DFT results

Measurements on TiSe2 (P-3m1) at ambient pressure find a C33 of 39 GPa. Measurements on TiSe2 (trigonal, P-3m1) at ambient pressure find a C44 of 14.3 GPa (single crystal, inelastic neutron scattering). At the HSE06+D3(BJ) level, 1T-titanium(IV) selenide (0.5 GPa) shows an elastic stiffness constant C33 of 71.21 GPa, an elastic stiffness constant C44 of 30.01 GPa and a Poisson's ratio (Voigt–Reuss–Hill average) of 0.193.

According to PET-OMAD-S (machine-learned potential), the niobium tungsten oxide Nb₃WO₆ [#146] has a wavenumber of the lowest-lying optical phonon at the Brillouin zone centre (negative if imaginary) of 174.1 1/cm.

According to vdW-DF-cx, the rubidium lanthanum indium oxide Rb₂LaInO₄ [#10] (remark: without LO-TO splitting) has an ω_max(Γ) of 475 1/cm.

According to PET-OMat-S (machine-learned potential), the Ni-Rh-Al compound NiRhAl₄ [#156] has an E_f of -0.40 eV atom⁻¹.

According to LDA, elpasolite Cs2NaYBr6 [Fm-3m] (+1.6% biaxial strain in the (001) plane) (remark: doubtful) has a direction-averaged hole mass m_h (harmonic mean) of 1.197 m₀.

At the OFR2 level, VCoSi [P-62m] (on the lattice of MnCoSi) shows a computed energy gap of 0.00 eV.

According to PET-OMat-S (machine-learned potential), Sc3S4 [C2/m] (-1.5% biaxial strain in the (010) plane) has an E_strain of 4.212 meV per atom and a mean in-plane normal stress in the tension-positive convention of -2.275 GPa.

At the PBEsol level, weberite-type La₃NbO₇ [#62] (-1.2% (100) biaxial strain) shows a direction-averaged hole mass m_h (harmonic mean) of 2.284 m₀, an E_strain of 2.564 meV per atom and a mean in-plane normal stress in the tension-positive convention of -2.319 GPa.

At the TASK level, C4H10N4Se2 [P-1] (at 4 GPa) shows an electron effective mass m* of 2.17 m₀.

At the SevenNet-0 (machine-learned potential) level, the Ni-Co-Al compound Ni₄CoAl₅ [#123] shows a B_0 of 172 GPa.

At the PET-OMAD-S (machine-learned potential) level, InGa₄P₂As₃ [#44] shows a θ_D^el of 315.0 K.

According to rVV10, VPd3 [P63/mmc] (+1.5% biaxial strain in the (0001) plane, other dimensions held) has an E_strain of 8.296 meV per atom and a mean in-plane normal stress in the tension-positive convention of 5.537 GPa.

Experimentally, CO2 (cubic) has a refractive index of 1.4 (at 589 nm, solid CO2). According to HSE06+BSE, CO₂ (carbon dioxide) [#122] has a lowest direct exciton binding energy of 1.466 eV, an E_X (lowest bright state) of 9.230 eV and a refractive index at 589 nm including excitonic effects of 1.764.

According to revTPSS, PbHSeBr [#186] has a volume of 28.4 Å³/atom.

At the r2SCAN level, Mg2SnCdSe4 [C2/m] (+1.5% biaxial strain in the (010) plane, other dimensions held) shows an E_strain of 4.391 meV per atom and a mean in-plane normal stress in the tension-positive convention of 2.090 GPa.

According to r²SCAN+D3(BJ), Pb₄H₆Cl₁₀Si₄ [#2] (-3.6% strain along [100], no Poisson relaxation) (remark: doubtful) has an electron effective mass m* of 1.02 m₀.

At the PBEsol level, the Ir-Co-Ni compound Ir₆CoNi [#12] (↑↑ spin arrangement) shows an a-axis lattice constant of 8.416 Å, a unit-cell parameter b of 3.745 Å, a unit-cell edge length c of 7.498 Å, a ρ of 19.95 g cm⁻³ and an average nearest-neighbor distance ⟨d_NN⟩ of 2.642 Å.

At the MEAM (force field) level, the Co-Pt compound Co₈Pt [#139] (uniaxial strain ε = +0.5% along [110]) shows a volume of 11.7 Å³/atom.

At the PBEsol level, the tantalum vanadium boride TaV₃B₄ [#2] shows a computed energy gap of 0.00 eV.

At the WC level, the Mg-Lu-Rh-Cu compound MgLu₃Rh₃Cu₂ [#38] (+1.6% (001) biaxial strain) shows a DOS within ~0.2 eV of E_F of 0.429 states/eV per atom.

At the r2SCAN level, the Ba-Zn-Al compound Ba₄Zn₃Al [#25] (+0.75% shear deformation between [100] and [001]) shows a DOS within ~0.2 eV of E_F of 0.706 states/eV per atom, an E_strain of -0.011 meV per atom and a shear stress σ_s of 0.047 GPa.

At the r²SCAN+D3(BJ) level, D03 Cu₃Al (+0.75% (110) biaxial strain) shows a DOS within ~0.2 eV of E_F of 0.256 states/eV per atom and a mean Fermi velocity ⟨v_F⟩ of 12.26 10⁵ m/s.

According to mBEEF, the Zr-Ag-Ga compound Zr₂AgGa₃ [#166] has a DOS within ~0.2 eV of E_F of 0.540 states/eV per atom.

Experiment gives W (Im-3m) a volume of 15.85 Å³/atom (diffraction). According to GFN1-xTB (tight binding), W (wolfram) [#227] has a volume of 18.4 Å³/atom.